DFT results

TM predicts that Fe9ZnCd2 (Cmmm) (remark: doubtful: the run may have ended in a false, metastable or unconverged electronic or spin state) has a net magnetic moment μ of 1.73 μB per atom. PBEsol gives Hf3NbRu2 (I-4m2) (remark: doubtful) an enthalpy of mixing ΔH_mix from the P4/mmm end members Hf2Ru and Nb2Ru of 10.76 meV/atom. r2SCAN predicts that SrZnOTe (P63mc) (+1.5% isotropic strain within the (10-10) plane) has a cell volume per atom of 23.9 Å³ per atom. PBEsol gives Cu2HgSiSe4 (I-42m) a min. optical phonon freq. at Γ (imag. as negative) of 34.38 cm-1. PET-MAD-S 1.6 (machine-learned potential) gives TaNb6Pd (I4/mmm) an incompressibility of 143 GPa. r²SCAN+rVV10 predicts that MnSnS4 (P2/m) (under +1.5% shear between [010] and [001]) (remark: without LO-TO splitting) has a highest-frequency Γ mode without LO–TO splitting of 357 cm-1. r2SCAN gives ScGaAl2N4 (Cm) a calculated smallest direct gap of 3.803 eV. PBEsol predicts that Hf2Ru6B (Fm-3m) (remark: without LO-TO splitting) has a highest-frequency Γ mode without LO–TO splitting of 608 cm-1. HSE06+BSE predicts that Ca2ZrO4 (Pbam) has an exciton binding energy (lowest direct state) of 0.815 eV and a 589 nm refractive index with excitonic contributions included of 1.998. HSE06 gives SrCa3Zn6Ga2 (R3m) a density of states within about 0.4 eV of the Fermi energy of 0.412 states/eV per atom. HSEsol gives ZrTiS4 (P2/m) a calculated energy gap of 0.95 eV. PBEsol gives Sr2Ca4Te3Se3 (C2/m) (remark: doubtful) a CBM effective mass of 0.36 m0. LDA predicts that CrFePt2Pd2Cu2 (C222) (remark: not the ground state) has a net magnetic moment μ of 0.80 μB per atom. LDA predicts that PtNi5 (P-6m2) (-0.75% isotropic strain within the (0001) plane) has a net magnetic moment μ of 0.54 μB per atom. HSE06 gives Cs4TlI4Cl (I4) (uniaxial strain ε = +1.6% along [100]) a calculated smallest direct gap of 4.701 eV, an E_strain of 0.632 meV/atom and an applied uniaxial stress (σ > 0 for tension) of 0.231 GPa. LAK gives Sn2GeSi9 (P3m1) (uniaxial [0001] strain of +2.4%, laterally clamped) a density of states within about 0.4 eV of the Fermi energy of 0.097 states/eV per atom, an E_strain of 7.629 meV/atom and an applied uniaxial stress (σ > 0 for tension) of 4.329 GPa. PET-MAD-S 1.6 (machine-learned potential) gives HgCd4STe4 (R3m) (lattice fixed to that of HgZn4STe4) (remark: without LO-TO splitting) a highest-frequency Γ mode without LO–TO splitting of 314 cm-1. r2SCAN predicts that TaNbN2 (P-6) (lattice fixed to that of TaWN2) has a basal-plane resistivity due to electron-phonon scattering at 300 K of 15.09 μΩ·cm, a ρph(300 K) along c of 13.86 μΩ·cm, an electron-phonon mass enhancement parameter λ of 0.120 and a mean free path of electrons at 300 K of 30.35 nm. r²SCANh gives Cs2AgTlCl5F (I4mm) (remark: doubtful: the cell and its end members may not have kept one structure) an enthalpy of mixing ΔH_mix from the Fm-3m end members Cs2AgTlF6 and Cs2AgTlCl6 of 17.31 meV/atom. HSE06 gives manganese monoxide (Cmc21) (under biaxial strain of -3% in the (001) plane, other dimensions fixed) a net magnetic moment μ of 0.00 μB per atom. r2SCAN predicts that ScGe2 (Cmcm) (+3.6% uniaxial strain along [001]) has a d_max from Ge to its first coordination shell of 3.046 Å and an average transverse strain of -0.905 %. r²SCAN+D3(BJ)-ATM gives BaMgNa2V2O8 (P-3) a cell volume per atom of 13.1 Å³ per atom. PET-OMAD-S (machine-learned potential) gives GaAl5Sb3As3 (P3m1) a min. optical phonon freq. at Γ (imag. as negative) of 33.51 cm-1, an average κL at 300 K of 19.78 W m⁻¹ K⁻¹, a lattice contribution to the thermal conductivity normal to the c axis at 300 K of 21.94 W m⁻¹ K⁻¹, a lattice thermal conductivity κL along c at 300 K of 15.44 W m⁻¹ K⁻¹ and an isotropic average of the lattice thermal conductivity tensor at 300 K in the absence of isotopic disorder of 20.01 W m⁻¹ K⁻¹. PBEsol gives TiRh5 (Cmmm) (at 5 GPa) a density of states within about 0.2 eV of the Fermi energy of 1.043 states/eV per atom. r²SCAN+D3(BJ) predicts that Ba4SbAs3O14 (C2/m) has a CBM effective mass of 0.34 m0. PBEsol gives AlB2-type niobium diboride (+1.6% isotropic strain within the (10-10) plane) (remark: without LO-TO splitting) a highest-frequency Γ mode without LO–TO splitting of 822 cm-1. PBEsol predicts that Nb2B (R3m) (lattice fixed to that of Zr2B) has a density of states within about 0.2 eV of the Fermi energy of 0.891 states/eV per atom. PET-OMAD-S (machine-learned potential) predicts that TiTaMo2 (Fm-3m) has a Voigt–Reuss–Hill shear modulus of 34.39 GPa, a modulus of elasticity (Hill average) of 97.19 GPa, a c11 of 259.8 GPa, a c12 of 149.6 GPa, a c44 of 24.84 GPa and a νH of 0.413. r2SCAN gives MnRhPtGa (F-43m) (on the lattice of MnRhPtAl) a min. optical phonon freq. at Γ (imag. as negative) of 152.5 cm-1. PBEsol gives LiSiNO (R3m) (remark: without LO-TO splitting) a highest-frequency Γ mode without LO–TO splitting of 1020 cm-1. r2SCAN gives 2H delafossite silver aluminum oxide a cell volume per atom of 11.0 Å³ per atom. Experiment gives it a volume of 11.09 Å³/atom (diffraction). PET-OMat-S (machine-learned potential) predicts that Zr2N (R-3m) (remark: without LO-TO splitting) has a highest-frequency Γ mode without LO–TO splitting of 507 cm-1.